Computed values

* cubic ScAg₂In (Fm-3m), (110) facet: DFT (PBE) vacuum work function 4.2 eV
* trigonal Ca₂H₃Br (P-3m1): DFT (r2SCAN) cell volume per atom 15 A^3/atom
* InAs deformed to +0.5% strain: VASP (HSE06, coarse mesh) log10 of the direct eeh Auger coefficient -26.90 cm⁶/s, log10 of the direct hole Auger coefficient C_p -27.83 cm⁶/s, energy of the lowest X or L valley above the Γ valley 1.17 eV
* gallium-doped GeO₂ with a dopant concentration of 10^18 cm⁻³, annealed at 1300 °C after growth at 1300 °C, an anion share of 1 and a hydrogen partial pressure of 10^0 bar: our DFT code (r2SCAN) (remark: hydrogen from H2 or its compound with the anion, whichever gives it the lower chemical potential) E_F(300 K) 0.118 eV, thermal ionisation energy of the acceptor 0.112 eV, common logarithm of the solubility per cubic centimeter 20.78, supersaturation in energy terms -1.75 eV
* hexagonal BaPt (P6₃/mmc), (10-10) facet: RPBE DFT-RPBE adsorption energy E_ads of H -0.31 eV, adsorption energy of CO calculated with the RPBE functional -1.58 eV, difference in adsorption energy (H minus CO) calculated with the RPBE functional 1.26 eV
* CsCl-type RhIn (Pm-3m): DFT (r2SCAN) ΔH_f -0.5 eV per atom
* LiTh2CCl2 (P-3m1): DFT (r2SCAN) magnetic moment per atom 0.0 μB/atom
* IrTe2 (Pnma): DFT (r2SCAN) cell volume per atom 25 A^3/atom [measured: IrTe2 (C2): volume = 23.77 Å³/atom (100 K, diffraction)]